Computed values

With r2SCAN, we obtain for Hf3B4 in Immm a total magnetic moment per atom of 0.00 μ_B/atom. Calculations on pyrochlore thulium stannate with HSE06 (remark: 4f levels left out) yield a calculated lowest direct bandgap of 4.50 eV. With PBEsol, we obtain for a (001)-oriented surface of Zr₅AlSn₂ in I4/mcm a surface energy per unit area of 1.75 J/m2. With BSE on r²SCAN, we obtain for Sr₂CeO₄ (distrontium cerate) in Pbam a linear dichroism in O K-edge XAS of 1.99 Mb and a BSE core-exciton binding energy of the first O K-edge peak of 1.3 eV. With r²SCAN, harmonic, we obtain for Ag₂SiS₃ in P2₁/c (element: Ag) an RMS displacement of Ag along one axis at 298 K (r2SCAN) of 0.192 Å. Calculations on Zn2SiS4 in I-4 with HSE06 yield an average volume per atom of 20.4 Å³ per atom. Calculations on CdAlSbS in R3m with r²SCAN+rVV10 yield a total magnetic moment per atom of 0.00 μ_B/atom. Calculations on BaSCl in Immm with r²SCAN+rVV10 yield a bulk modulus of 31 GPa. Calculations on Ca4Al6O12Te in I-43m (temperature: 300, mass of: Te, mass: 16.0) with Boltzmann equation in the hybrid HSE06, with Te's mass set to 16 yield a mean frequency-normalised phonon broadening at room temperature from HSE06 Boltzmann transport with one element's atomic mass artificially changed of 2.37 % and a HSE06-BTE ratio of four-phonon to total scattering for heat-conducting modes at room temperature, with the mass of one atomic species altered of 17.9 %. Calculations on Ca2LaCu6 in P6/mmm with r2SCAN yield a formation energy of -0.11 eV/atom. With HSE06, we obtain for Mn6O11(OH) in Cc a calculated bandgap of 1.35 eV. With r2SCAN, we obtain for LiOH·H2O in C2/m an average volume per atom of 7.5 Å³ per atom. As measured, it has a volume of 7.59 Å³/atom (diffraction). Calculations on Pb₂Ti₃O₈ in C2/m with r2SCAN yield a calculated Kane energy at the minimum direct band gap of 0.10 eV. Calculations on ScTeSe in Cmcm with r²SCAN+rVV10 yield a total magnetic moment per atom of 0.00 μ_B/atom. With r2SCAN, we obtain for Na₈Sr in I4/mmm a r2SCAN resistivity of a square wire of width 8 nm at room temperature, including any spin-orbit correction of 28.4 μΩ cm, a Drude relaxation time at room temperature (r2SCAN, with any spin-orbit correction) of 28.7 fs, an electrical resistivity due to phonon scattering at 77 K in the Ziman approximation, using r2SCAN with any correction for spin-orbit interaction of 1.55 μΩ cm, a r²SCAN intraband plasma frequency with spin-orbit coupling correction, if any of 4.78 eV, a r2SCAN phonon-limited temperature coefficient of resistivity α at room temperature with any correction for spin-orbit coupling of 0.344 % per K and a ρ_max/ρ_min over crystal directions of 1.37. Calculations on a (111)-oriented surface of CaFe₄Al₈ in I4/mmm with r2SCAN yield a surface energy per unit area of 1.65 J/m2.